compound & symmetry & method & cell volume per atom [A^3/atom] & observed \\
\hline
PbSnTe2 & P4/mmm & PET-OMat-S (machine-learned potential) & 34 & - \\
rhombohedral InGaAl2O6 & R3 & DFT-r2SCAN & 10 & - \\
γ-InSe & - & r2SCAN+D3(BJ) & 30 & - \\
monoclinic Cu2Ga2InAlO8 & Pm, no. 6 & MACE-MPA-0 (machine-learned potential) & 11 & - \\
RuNiSi$_{2}$ & Pmn2$_{1}$ & DFT-PBE & 13 & - \\
CsLiCl$_{2}$ & P4/nmm & DFT-PBE & 29 & - \\
Al$_{7}$InP$_{6}$As$_{2}$ & C2 & PET-MAD-S 1.6+D3(BJ) (machine-learned potential) & 21 & - \\
Fe$_{3}$Ni & Fm$\bar{3}$m & DFT-PBEsol & 11 & - \\
YLuNi$_{2}$Sb$_{2}$ & P$\bar{4}$m2 & r2SCAN+rVV10 & 20 & - \\
BiSbTe$_{3}$ & P2/m & SevenNet-l3i5+D3(BJ) (machine-learned potential) & 33 & - \\
Al4NAs2Sb & Pmm2 & DFT-PBEsol & 20 & - \\
CdZnW$_{2}$O$_{8}$ & P2 & PET-MAD-S 1.6 (machine-learned potential) & 12 & - \\
WMoS2Te2 & Cm & PBE+D3(BJ) & 20 & - \\
Li$_{4}$AlGa$_{3}$O$_{8}$ & P1 & DFT-PBEsol & 11 & - \\
Cu$_{2}$SnS$_{3}$ & Cc & DFT-PBE & 21 & volume 20.11 Å³/atom (diffraction) \\
6R-PbI2 & R-3m & PBE+D3(BJ) & 42 & volume 41.84 Å³/atom (diffraction) \\